DFT results

formula  symmetry  system  theory  remark  result  experiment
ruthenium diboride  Pmmn, #59  -  DFT-PBEsol  -  enthalpy of formation -0.3 eV atom⁻¹  -
NbAu2  P6/mmm, #191  P = 12 GPa  DFT (LDA)  -  electronic DOS in a window of about ±0.2 eV centered on the Fermi energy 0.289 states/eV per atom; average vF 6.633 10⁵ m/s  -
Ba2AgMg  Amm2, #38  -  DFT-PBEsol  without LO-TO splitting  highest Γ-point phonon frequency 189 1/cm  -
ordered Ga0.75Al0.25As0.25Sb0.75  Pmm2, #25  -  DFT-PBEsol  -  bulk modulus B 56 GPa  -
K2InH5  P4/mmm  -  HISS  without LO-TO splitting  highest Γ-point phonon frequency 1441 1/cm  -
calcium indate  Cmcm, #63  (100) biaxial strain, ε = +1.5%  r²SCANh  -  calculated lowest direct bandgap 3.165 eV; E_strain 5.883 meV atom⁻¹; mean biaxial stress (tension positive) 4.926 GPa  unstrained CaIn2O4 (orthorhombic, Pnma): band gap 3.88 eV (powder, diffuse reflectance)
Sr2Ca2P2S  I4/mmm, #139  -  r²SCAN-L  -  enthalpy of formation -1.3 eV atom⁻¹  -
wurtz-stannite MgCu2SiS4  -  (001) biaxial strain, ε = +1.5%  DFT-HSE06  -  calculated lowest direct bandgap 3.013 eV  unstrained MgCu2SiS4 (orthorhombic, Pmn21): band gap 3.2 eV
ordered Cd0.2Zn0.8Te  P3m1, #156  +2% (0001) biaxial strain, out-of-plane dimension fixed  DFT-PBEsol  without LO-TO splitting  highest Γ-point phonon frequency 192 1/cm  -
CaZn2O3  Immm, #71  -  PBEsol+D3  -  volume per atom 11 Å³/atom  -
Sc3Ni2Zn  P4/mmm, #123  -  DFT (LDA)  doubtful: it includes the strain energy of another functional's geometry  enthalpy of formation -0.5 eV atom⁻¹  -
Ag2CdGeS4  I-42m, #121  [100] axis strained by +2%, remaining dimensions unchanged  PET-OMat-S (machine-learned potential)  without LO-TO splitting  highest Γ-point phonon frequency 334 1/cm  -